Simulation summary

When TaCo3S4 [P-43m, no. 215] is calculated with r2SCAN (remark: not the ground state; doubtful: the cells may be in different spin or electronic states, so their differences needn't come from the stated change), the atomic volume is 19 Å^3/atom.
We ran PBEsol on GdCo2Ge2 [I4/mmm, no. 139] (remark: not the ground state) and found that its atomic volume is 15 Å^3/atom.
When ZrVW4 [F-43m] is calculated with PBEsol, the atomic volume is 17 Å^3/atom.
We ran LDA on chromium tetraboride (CrB4) [Immm, no. 71] (uniaxially strained by +1.6% along [100]) and found that its atomic volume is 7 Å^3/atom. When unstrained CrB4 (Immm) is measured, the volume is 7.48 Å³/atom (293 K, diffraction).
When 3R-niobium diselenide (uniaxially strained by -0.5% along [11-20]) is calculated with optB88-vdW, the atomic volume is 23 Å^3/atom. Experiment gives unstrained NbSe2 (R3m) a volume of 21.62 Å³/atom (diffraction).
When Bi2Se2Te [Immm, no. 71] is calculated with rev-vdW-DF2, the atomic volume is 34 Å^3/atom. Measurements on Bi2Se2Te (R-3m) find a volume of 29.43 Å³/atom (diffraction).
When Mg5CdS6 [C2/m] is calculated with PET-OMAD-S (machine-learned potential), the atomic volume is 18 Å^3/atom.
We ran HSE06 on MgHfIrGa [F-43m, no. 216] and found that its atomic volume is 17 Å^3/atom.
When SrNiCuSi [P-6m2] is calculated with PBEsol, the atomic volume is 18 Å^3/atom.
When NaAgPtBr6 [P312, no. 149] is calculated with r2SCAN+rVV10, the atomic volume is 29 Å^3/atom.
When CsHSe3 [P2_1, no. 4] is calculated with WC, the atomic volume is 30 Å^3/atom.
We ran r2SCAN+D3(BJ)+SOC on TlGa4AlSb6 [P3m1] and found that its atomic volume is 30 Å^3/atom.